Calculations on AuVO4 (C2/c) with PBE+U yield a volume of 17.6 Å³ per atom. With PET-OMat-S (machine-learned potential), we obtain for diamond cubic tin a volume of 36.8 Å³ per atom. Measurements on Sn (Fd-3m) find a volume of 34.19 Å³/atom (diffraction). With DFT (PBE), we obtain for MnFe₄Co₂ (Fmm2) a volume of 11.4 Å³ per atom. With PET-MAD-S 1.6 (machine-learned potential), we obtain for TaNbCN (Cm) (under uniaxial strain of -2.4% in the [100] direction) an energy relative to the unstrained cell of 7.726 meV/atom and a uniaxial stress, positive in tension of -9.490 GPa. Calculations on Sr₂PVO₆ (P4/mmm) with DFT (PBEsol) yield a volume of 10.8 Å³ per atom. Calculations on a free-standing 2D crystal of ordered PbSe₀.₅Te₀.₅ with rev-vdW-DF2 yield a calculated smallest direct gap of 0.944 eV. Calculations on InTe (indium monotelluride) (P6₃/mmc) (under biaxial strain of -3.6% in the (0001) plane) with PBEsol+D3(BJ) yield a volume of 31.4 Å³ per atom. In experiments on unstrained InTe (Fm-3m), the volume is 29.22 Å³/atom (diffraction). With DFT (PBEsol), we obtain for ordered Sn₀.₅Si₀.₅C (P3m1) a mean electron mass of 0.40 electron masses.